With r2SCAN+U, we obtain for delafossite copper(I) ferrite a volume of 11.5 Å³ per atom. Experimentally, it has a volume of 11.41 Å³/atom (diffraction).
Calculations on the (101) surface of Zr4BN2 (C2/m, monoclinic) with DFT-r2SCAN yield a surface energy of 1.79 J/m².
Calculations on the yttrium manganese silicide YMnSi (P4/nmm, tetragonal) (non-spin-polarized) with r2SCAN+rVV10 yield a volume of 17.7 Å³ per atom.
With DFT-r2SCAN, we obtain for the titanium tantalum nitride TiTaN (Pmn2_1, orthorhombic) a shear modulus of 146 GPa and a Young's modulus of 366 GPa.
Calculations on ScCo2Ni2InSn2 (P-4m2, tetragonal) with DFT-r2SCAN (remark: the magnetic order is undecided) yield a net magnetic moment of 0.00 μB per atom.
Calculations on magnesium dicarbide (P4_2/mnm, tetragonal) with DFT-HSE06 yield a computed band gap of 3.79 eV.
Calculations on Sr2CuGa3 (Fmmm) with DFT-r2SCAN yield a shear modulus of 27 GPa and a Young's modulus of 68 GPa.
Calculations on a neutral Mg vacancy in Mg4Au3Ge (P4/mmm) with DFT-r2SCAN yield a change of the net moment by a vacancy of 0.00 μB.
Calculations on Fe5SiB2 (I4/mcm, tetragonal) with DFT-r2SCAN yield a density of 6.92 g/cm³, an energy above competing phases of -3 meV/atom, a cohesive energy of 5.31 eV/atom and a states at Fermi level of 0.52 per eV per atom.
With r2SCAN+rVV10, we obtain for ScInS3 (Fddd) a density of 3.90 g/cm³, an energy above competing phases of 52 meV/atom and a cohesive energy of 4.66 eV/atom.
With DFT-HSE06, we obtain for the tin tantalum oxide Sn2Ta2O7 (Cmc2_1, orthorhombic) a net magnetic moment of 0.00 μB per atom.
Calculations on defect chalcopyrite zinc selenogallate (I-4, tetragonal) with r2SCAN+rVV10 yield a binding energy of a hydrogen-like donor of 25.3 meV, an orbital radius of a hydrogen-like donor of 29.1 Å and a static permittivity that screens a point charge of 9.8.
With DFT-r2SCAN, we obtain for the strontium lead niobium oxide Sr5PbNb36O96 (C2, monoclinic) a net magnetic moment of 0.00 μB per atom.
With DFT-r2SCAN, we obtain for the (010) surface of intermetallic LaRuSn2 (Cmcm, orthorhombic) a surface energy of 0.80 J/m².
With DFT-r2SCAN, we obtain for Ca6ZnHf(BO3)6 (R-3) (no spin) a computed least direct gap of 5.56 eV.
Calculations on pyrochlore lutetium dititanate with DFT-HSE06 yield a computed band gap of 4.43 eV.
Calculations on the (100) surface of intermetallic FeCo5Ga6 (Immm, orthorhombic) with DFT-r2SCAN yield a surface energy of 1.55 J/m².
With DFT-r2SCAN, we obtain for the (021) surface of scandium selenide Sc3Se (Cmcm, orthorhombic) a surface energy of 1.09 J/m².
With r2SCAN+U, we obtain for CuMn6(P3O10)(P2O7)2 (P2_1/m, monoclinic) a computed least direct gap of 3.50 eV.
With DFT-r2SCAN, we obtain for scandium orthoniobate (C2/c, monoclinic) a hole self-trapping energy of 0.429 eV and a depth of the self-trapped hole's level of 1.67 eV.
With the study of doping limits (r2SCAN, against HSE06's band edges), we obtain for the indium aluminum nitride In2AlN3 (Cmc2_1, orthorhombic) a n-type doping limit below the conduction-band bottom of -1.79 eV, a p-type doping limit above the valence-band top of 0.31 eV and a lower doping limit of -1.79 eV.
Calculations on the (021) surface of Pd5Te6 (C2/m) with DFT-r2SCAN yield a surface energy of 0.29 J/m².
With DFT-r2SCAN, we obtain for the (112) surface of copper monoxide (P4_2/mmc, tetragonal) a surface energy of 1.17 J/m².
Calculations on BeNi7Sn8(BO3)16 (R-3, rhombohedral) with r2SCAN+U yield a bulk modulus of 177 GPa.
Calculations on the (001) surface of Ag2HgSiSe4 (I-42m) with r2SCAN+rVV10 yield a semilocal electron affinity of 4.64 eV and a semilocal ionisation energy of 5.04 eV.
With r2SCAN+rVV10, we obtain for the (21-34) surface of Gd3YO6 (R-3) an ionization potential of 4.55 eV.
Calculations on the gallium aluminum nitride Ga3AlN4 (Cm, monoclinic) with the study of doping limits (r2SCAN, against HSE06's band edges) yield a n-type doping limit below the conduction-band bottom of -0.84 eV, a p-type doping limit above the valence-band top of 0.30 eV and a lower doping limit of -0.84 eV.
With DFT-r2SCAN, we obtain for intermetallic Rh7In (Fm-3m, cubic) a bulk modulus of 248 GPa.
With HSEsol, we obtain for Rb24BaCd7I40 (I-4m2) a net magnetic moment of 0.00 μB per atom.
With DFT-r2SCAN, we obtain for the (010) surface of intermetallic SrPtIn4 (Cmcm, orthorhombic) (remark: on (010), next to In and Sr) a barrier to splitting gaseous N2 in r2SCAN of 2.29 eV, a barrier to splitting adsorbed N2 in r2SCAN of 2.54 eV and a transition-state energy for splitting N2 in r2SCAN of 2.290 eV.
With r2SCAN+rVV10, we obtain for the barium gallium selenide Ba2GaSe4 (P2_1/c, monoclinic) a density of 5.16 g/cm³, an energy above competing phases of -7 meV/atom and a cohesive energy of 4.30 eV/atom.
Calculations on PdRh2Nb4Te12 (C2/m) with r2SCAN+rVV10 yield a net magnetic moment of 0.00 μB per atom.